DFT results

## triclinic BiLa5SrS7 in P1, no. 1
DFT-r2SCAN results
volume: 26 Å³/atom

## trigonal Be15Pd2Li in P3m1, no. 156
DFT-r2SCAN results
volume: 9 Å³/atom

## orthorhombic sulfur tetrafluoride (SF4) in Fdd2, no. 43
HSE06+D3 results
volume: 17 Å³/atom

## rhombohedral AgLaO2 in R-3m, no. 166
DFT-r2SCAN results
volume: 19 Å³/atom

## rhombohedral CuNa5Sb2 in R-3m, no. 166
DFT-r2SCAN results
volume: 26 Å³/atom

## monoclinic strontium cyanamide (SrCN2) in C2/m, no. 12
r²SCANh results
volume: 16 Å³/atom
measured: SrCN2 (R-3m): volume 17.12 Å³/atom (293 K, diffraction)

## orthorhombic VCu2LiS4 in P222, no. 16
DFT-r2SCAN results
volume: 21 Å³/atom

## wurtzite BeSe in P63mc
DFT-r2SCAN results
volume: 17 Å³/atom